DFT results

[PBEsol] In2GaAlAs4 (space group Pmm2, #25): lowest q = 0 optical phonon frequency ν_opt (minus sign if imaginary) = 53.01 1/cm
[PBE] Na2SrSnO4 (space group P-6m2, #187), -0.8% [0001] uniaxial strain: effective mass of electrons = 0.44 m₀
[PBEsol] bcc La, at 2 GPa: density of electronic states g(E) within roughly 0.2 eV on either side of the Fermi level = 2.704 states/eV per atom, Fermi velocity averaged over the Fermi surface = 3.300 10⁵ m/s
[rigid-ion Morse (force field)] SrTiO3 (space group P4mm, #99) (remark: doubtful): volume per atom = 12.1 Å^3/atom; vs experiment: SrTiO3 (Pm-3m): volume 11.85 Å³/atom (diffraction)
[PW91] Nb4CP3 (space group Pmmm, #47), at 15 GPa: density of electronic states g(E) within roughly 0.2 eV on either side of the Fermi level = 0.525 states/eV per atom
[rev-vdW-DF2+U] KNaNiF4 (space group I4mm): maximum spin magnetic moment on a single atom = 1.844 μ_B
[PET-MAD-S 1.6 (machine-learned potential)] GeSb2Te4 (space group I-4m2, #119): volume per atom = 31.8 Å^3/atom
[SevenNet-l3i5 (machine-learned potential)] MnAlSn (space group P4/nmm): ΔE_f = -0.14 eV/atom
[LDA] Fe3AlGe (space group Pm-3m, #221): density of electronic states g(E) within roughly 0.2 eV on either side of the Fermi level = 1.141 states/eV per atom, spin polarisation near the Fermi level = -54.05 %, maximum spin magnetic moment on a single atom = 1.811 μ_B
[PBE] Sn (space group Pm-3m), at 1 GPa: theoretical energy band gap = 0.00 eV; vs experiment: Sn (α (gray tin)) at ambient pressure: band gap 0.0 eV
[B3PW91] ε-InSe: theoretical energy band gap = 1.35 eV; vs experiment: band gap 1.31 eV (4 K, near-band-edge photoluminescence peak)
[LDA] rutile GeO2 (space group P42/mnm, #136): theoretical energy band gap = 1.11 eV; vs experiment: band gap 4.6 eV (rutile, single crystal, spectroscopic ellipsometry)
[PBE] LuAlO3 (space group R32), on the lattice of ScAlO3: effective mass of electrons = 0.46 m₀
[CHGNet 0.3.0 (machine-learned potential)] Ti3SiO8 (space group Cmmm, #65): volume per atom = 10.0 Å^3/atom
[PET-OMAD-S (machine-learned potential)] Al2CS (space group R3m, #160) (remark: without LO-TO splitting): highest optical phonon frequency at Γ = 727 1/cm
[PBE] Rh (space group Fm-3m, #225): lattice parameter a = 3.832 angstrom, crystallographic density D_x = 12.15 g/cc, mean NN distance = 2.710 angstrom; vs experiment: a = 3.8 Å (fcc), density 12.41 g/cm³ (ccp, 293 K)